DFT results

According to r2SCAN+SOC, neutral interstitial Rh (Rh_i) in YRh2As2 (P4/nmm) (30-atom supercell) has a density of states within about 0.4 eV of the Fermi level of 0.514 states/eV per atom.
According to PBEsol+DMFT, SmVO3 (Pnma) has a largest lasting moment of a d shell in the paramagnet of 1.690 μB, a largest instantaneous moment of a d shell of 2.070 μB and a mass enhancement of the quasiparticles of 5.248.
At the r2SCAN+D3(BJ)-ATM level, substitutional In on the Pd site (In_Pd) (next to 4 Ag, 2 Nb and 6 Pd) in NbPd5Ag2 (I4/mmm) (1 out of 20) shows a substitution energy of -0.1 eV.
At the HSE level, LaPdMnGe2 (100) (I-4m2) (6.4 Å slab) shows a work function of 3.7 eV.
At the GGA-PBEsol level, Nb4SbSe8 (001) (F-43m) (10.6 Å slab) shows a work function of 4.7 eV.
At the HSE level, post-perovskite calcium iridate (remark: doubtful) shows a magnetic moment of 0.2 μB/atom. In experiments on it, the saturation moment per atom is 0.008 μB (polycrystal, 5 K, SQUID magnetometry).
According to HSE, the (100) surface of Ag3PSe4 (Pmn21) (7.8 Å film) has a surface energy of 0.2 J/m2.
At the r2SCAN+D4 level, Rb2CaZn2Se2S2 (Cm) shows a highest zone-centre vibration of the computed cell of 321.6 cm⁻¹ and an energy of mixing from Rb2CaZn2Se4 and Rb2CaZn2S4 in the C2/m structure of 5.470 meV/atom.